Calculated properties

With Stillinger-Weber (force field), we obtain for Hg5ZnS5Se (space group P2) a volume of 24.7 Å3/atom.
With r²SCAN, we obtain for CdZnSSe (space group P3m1) a computed direct band gap of 1.126 eV. Experimentally, Cd0.5Zn0.5S0.5Se0.5 (wurtzite, P63mc) has a band gap of 2.45 eV (film, 300 K, optical transmission).
Calculations on C5SiN8 (space group I-4) with PBE0@PBE yield a computed E_gap of 2.62 eV.
Calculations on ScAlB2N4 (space group P-6m2) with rev-vdW-DF2 yield an E_f of -0.15 eV atom⁻¹.
Calculations on alpha-Sn (-1% equibiaxial strain in (111)) with RPBE yield a density of states within about 0.2 eV of the Fermi energy of 0.038 states/eV per atom.
Calculations on Ga2PCl (space group P3m1) with rev-vdW-DF2 yield a volume of 26.9 Å3/atom.
Calculations on CuS (space group P63mc) with DFT-LDA yield a volume of 16.5 Å3/atom. When CuS (P63/mmc) is measured, the volume is 17.01 Å³/atom (diffraction).
Calculations on Cs2InBiBrCl5 (space group I4mm) with PW91 (remark: doubtful: it includes the strain energy of another functional's geometry) yield an E_f of -1.45 eV atom⁻¹.
With optB88-vdW, we obtain for Pb2TiHfO6 (space group Pmm2) (-3% equibiaxial strain in (001)) a volume of 13.7 Å3/atom.
With MACE-MPA-0 (machine-learned potential), we obtain for MgCoPCl (space group I-4m2) (remark: not the ground state) a lowest optical phonon frequency at Γ (imaginary shown as negative) of -109.2 cm⁻¹.
Calculations on KYS2 (space group R-3m) (+1.5% [1-100] uniaxial strain) with MACE-MPA-0 (machine-learned potential) yield a volume of 26.5 Å3/atom. As measured, unstrained KYS2 (R-3m) has a volume of 25.54 Å³/atom (293 K, diffraction).
With GFN1-xTB (tight binding), we obtain for Ti3C2 MXene (space group P63/mmc) (at 8 GPa) a volume of 11.8 Å3/atom.